First-principles data

| crystal | space group | theory | result | experiment |
|---|---|---|---|---|
| CaCl2 | R-3m | r²SCAN+rVV10 | volume 27.4 Å³ per atom | CaCl2 (Pnnm): volume = 28.09 Å³/atom (diffraction) |
| AlInCuZr | Pmmm | PBEsol | density of states within about 0.2 eV of the Fermi level 0.358 states/eV per atom; mean Fermi velocity 5.718 10⁵ m/s; shear modulus (Hill average) 67.12 GPa; Young's modulus (Hill average) 168.0 GPa; Drude plasma energy (mean over directions) 4.592 eV; resistivity times mean free path, ρλ (mean over directions) 16.11 10⁻¹⁶ Ω m² | - |
| Ga<sub>2</sub>ZnPdSr | I-4m2 | PBEsol | calculated band gap 0.00 eV | - |
| K<sub>3</sub>SeO<sub>4</sub>H | P-43m | r²SCAN | energy of formation -1.26 eV per atom | - |